We ran DFT-PBEsol on Sn2GeSi3N8 (R3m, #160) and found that its lattice constant a is 5.808 Å, its lattice constant c is 14.60 Å, its density is 5.914 g/cm³, its mean distance to the nearest neighbour is 1.921 Å and its mean distance from Sn to its 4 nearest neighbours is 2.059 Å.
We ran HSEsol on substitutional O on the N site (next to 2 Al and 2 Ga) in AlGa2N3 (Cmc21, #36) (O doping level: 16.7%) and found that its computed widest gap near the Fermi level is 2.618 eV and its computed gap between filled and empty levels is 0.000 eV. Measurements on AlGa2N3 (alloy, P63mc) find a band gap of 4.09 eV (film, photoluminescence peak).
When Ti2TaAl5 (P4/mmm, #123) is calculated with DFT-PBE, the density of states within about 0.4 eV of the Fermi level is 0.516 states/eV per atom.
We ran PBE+D3(BJ) on a two-dimensional crystal of Cu2WS2Se2 (Fmm2, #42) (layer count 1) (remark: doubtful) and found that its electron affinity is 3.85 eV.
When the neutral Al vacancy in AlGaO3 (R3c, #161) (40 atoms per supercell) is calculated with DFT (LDA), the net spin moment of the cell is 3 μB and the largest spin moment on one atom is 0.321 μB.
We ran DFT (LDA) on Sr2VTaO6 (P4/mmm, #123) (remark: doubtful: it includes the strain energy of another functional's geometry) and found that its formation energy is -3.35 eV per atom.
When a (010)-oriented CoNiGeSi surface (Pmn21, #31) (10.6 Å thin film) is calculated with DFT-PBE, the work function is 4.69 eV.
When a neutral W antisite on the Se site (site 2 of 4) in NbW3Se8 (P-6m2, #187) (36 atoms per supercell) is calculated with r²SCAN+rVV10, the mean outward shift of the defect site's first shell of neighbours is -0.195 Å and the largest shift of a host atom is 0.201 Å.
When a (100)-oriented Mn2SiGe surface (P21, #4) (9.1 Å thin film) is calculated with DFT-PBEsol, the density of states within about 0.2 eV of the Fermi level is 0.621 states/eV per atom, the spin polarisation near the Fermi level is -24.33 % and the largest spin moment on one atom is 2.713 μB.
We ran rev-vdW-DF2 on a sheet of TiSnTaS6 (R3) (1 layer) and found that its computed band gap is 0.00 eV.
We ran DFT-PBE on the neutral Si vacancy (site 2 of 2) in GeSi3O8 (C2, #5) (24 atoms per supercell) and found that its net spin moment of the cell is 4 μB and its largest spin moment on one atom is 0.981 μB.
We ran DFT-r2SCAN on substitutional N on the S site in hexagonal zinc monosulfide (1 out of 18) and found that its computed widest gap near the Fermi level is 2.619 eV and its computed gap between filled and empty levels is 0.000 eV. Experiment gives undoped ZnS (2H, P63mc) a band gap of 3.91 eV (2 K, gap at Gamma).
When Ba3SrF8 (Pm-3m, #221) is calculated with DFT-PBEsol, the longitudinal speed of sound in a polycrystal is 4.559 km/s, the transverse speed of sound in a polycrystal is 2.375 km/s and the elastic Debye temperature is 299.8 K.
When CaBe2AsP (C2/m, #12) is calculated with DFT-r2SCAN (remark: doubtful: it includes the strain energy of another functional's geometry), the energy of mixing from CaBe2P2 and CaBe2As2 in the P-3m1 structure is 3.823 meV/atom.
When Au substituting for Cu (site 3 of 3) in Pd3Cu3In2 (Pmm2) (16.7% Au) is calculated with BLYP, the density of states within about 0.4 eV of the Fermi level is 0.318 states/eV per atom.
We ran DFT-r2SCAN on substitutional O on the N site (next to 1 In and 5 Sc) in Sc3InN4 (P4/mmm, #123) (1 out of 16) and found that its computed widest gap near the Fermi level is 0.750 eV and its computed gap between filled and empty levels is 0.000 eV.
When cubic LaAlO3 (Pm-3m) is calculated with DFT-PBE, the lattice constant a is 3.811 Å, the density is 6.418 g/cm³, the mean distance to the nearest neighbour is 2.063 Å and the mean distance from La to its 12 nearest neighbours is 2.695 Å. In experiments on it, a = 3.79 Å (E2_1 (perovskite type), listed as cubic, diffraction). In experiments on LaAlO3 (pseudocubic perovskite, R-3c), the density is 6.51 g/cm³ (single crystal, 298 K).
When MgZn3Si4N8 (R-3m, #166) is calculated with DFT-PBEsol, the mean electron effective mass is 0.41 electron masses.
When a (001)-oriented beta-tin elemental silicon surface (I41/amd, #141) (10.6 Å thin film) is calculated with CHGNet 0.3.0 (machine-learned potential), the surface energy is 0.26 J/m². In experiments on Si (Fd-3m), the surface energy is 1.24 J/m².
When a (11-20)-oriented iron palladium surface (R-3m, #166) (8.1 Å thin film) is calculated with DFT (LDA) (remark: doubtful: it includes the strain energy of another functional's geometry), the surface energy is 2.35 J/m².
When substitutional S on the N site (site 1 of 8) in SiGe5N8 (Pm, #6) (1 out of 16) is calculated with DFT-PBEsol, the computed widest gap near the Fermi level is 1.626 eV and the computed gap between filled and empty levels is 0.000 eV.
When a neutral Mg antisite on the Au site in B2 MgAu (32 atoms per supercell) is calculated with DFT-r2SCAN, the mean outward shift of the defect site's first shell of neighbours is 0.110 Å and the largest shift of a host atom is 0.155 Å.
We ran WC on the neutral Ga vacancy (site 3 of 3) in Ga5BAs6 (Pmm2, #25) (relative to the pure elements, supercell of 24 atoms) (remark: doubtful: it includes the strain energy of another functional's geometry) and found that its formation energy is 2.61 eV.
We ran DFT-PBEsol on aluminum orthotantalate (C2/m, #12) and found that its bulk modulus is 193 GPa.